Computed values

According to PET-MAD-S 1.6 (machine-learned potential), trigonal WAlLaO6 in P312 (remark: without LO-TO splitting) has a highest zone-center phonon frequency of 800 cm⁻¹.

At the MACE-MPA-0 (machine-learned potential) level, orthorhombic AlCo3Mn2 in Cmmm (+2.25% biaxial strain in the (100) plane) (remark: without LO-TO splitting) shows a highest zone-center phonon frequency of 358 cm⁻¹.

At the HSE06 level, cubic W4ZrSc in F-43m (-2.25% biaxial strain in the (111) plane, other dimensions held) (remark: without LO-TO splitting) shows a highest zone-center phonon frequency of 280 cm⁻¹.

At the SOGGA level, tetragonal Ca2Ba2As2O in I4/mmm (remark: without LO-TO splitting) shows a highest zone-center phonon frequency of 336 cm⁻¹.

According to LDA, L12 Ni3Sn in Pm-3m (+1.6% uniaxial strain along [001]) (remark: without LO-TO splitting) has a highest zone-center phonon frequency of 270 cm⁻¹.

At the PBEsol level, tetragonal Ga5AgTe8 in P-42m (remark: without LO-TO splitting) shows a highest zone-center phonon frequency of 232 cm⁻¹.

At the PBEsol level, PtSn3S7Se in R3m (remark: without LO-TO splitting) shows a highest zone-center phonon frequency of 335 cm⁻¹.

According to r2SCAN, In3B2As5 in Imm2 (remark: without LO-TO splitting) has a highest zone-center phonon frequency of 587 cm⁻¹.

At the r2SCAN level, orthorhombic Ga4NP3 in Amm2 (remark: without LO-TO splitting) shows a highest zone-center phonon frequency of 502 cm⁻¹.

According to PBEsol, trigonal InCu2ScO4 in P-3m1 (remark: without LO-TO splitting) has a highest zone-center phonon frequency of 729 cm⁻¹.

According to r2SCAN, MgZnS2 in Pna21 (+1% biaxial strain in the (001) plane) (remark: without LO-TO splitting) has a highest zone-center phonon frequency of 356 cm⁻¹.

According to HSE06, cubic PdNb3 in Pm-3n (remark: doubtful: the k-mesh, or the interpolation on it, may be too coarse; without LO-TO splitting) has a highest zone-center phonon frequency of 298 cm⁻¹.

According to PBEsol, hexagonal Cr3N in P-6m2 (on the lattice of Co3N) (remark: without LO-TO splitting) has a highest zone-center phonon frequency of 660 cm⁻¹.

At the PBEsol level, orthorhombic TlNa2Cl3 in Immm (remark: without LO-TO splitting) shows a highest zone-center phonon frequency of 177 cm⁻¹.

According to PET-OMat-S (machine-learned potential), L21 AlRh2Hf (remark: without LO-TO splitting) has a highest zone-center phonon frequency of 253 cm⁻¹.

According to r2SCAN, tetragonal Li2KPS4 in I-42m (remark: without LO-TO splitting) has a highest zone-center phonon frequency of 540 cm⁻¹.

According to rVV10, orthorhombic SiSe2 in Ibam (remark: doubtful: it relaxed to a cell whose proportions differ from the given one's by over 8%; without LO-TO splitting) has a highest zone-center phonon frequency of 470 cm⁻¹. As measured, SiSe2 (Ibam) has a highest zone-centre phonon of 515 cm⁻¹ (bulk chain structure of edge-sharing tetrahedra, Raman).

According to PBEsol, rhombohedral TlYSe2 in R-3m (remark: without LO-TO splitting) has a highest zone-center phonon frequency of 197 cm⁻¹.

At the optB86b-vdW level, cubic CdSe in Fm-3m (-1% biaxial strain in the (001) plane) (remark: without LO-TO splitting) shows a highest zone-center phonon frequency of 112 cm⁻¹. Experiment gives unstrained CdSe (phase not stated) a zone-centre TO phonon of 171 cm⁻¹ (77 K, A1, Raman scattering).

According to r2SCAN, orthorhombic HfSc2N in Immm (+2.4% biaxial strain in the (001) plane, other dimensions held) (remark: without LO-TO splitting) has a highest zone-center phonon frequency of 482 cm⁻¹.

At the PBEsol level, CsO2Cl in C2/c (remark: without LO-TO splitting) shows a highest zone-center phonon frequency of 856 cm⁻¹.

At the PBEsol level, Li2HgCl3I in P1 (remark: without LO-TO splitting) shows a highest zone-center phonon frequency of 364 cm⁻¹.

At the PET-MAD-S 1.6 (machine-learned potential) level, orthorhombic Bi3Zn4Ba2P in C222 (+3% biaxial strain in the (001) plane) (remark: doubtful: it relaxed to a cell whose proportions differ from the given one's by over 8%; without LO-TO splitting) shows a highest zone-center phonon frequency of 196 cm⁻¹.

At the SevenNet-0 (machine-learned potential) level, BaSnSeTe in Pmm2 (remark: without LO-TO splitting) shows a highest zone-center phonon frequency of 122 cm⁻¹.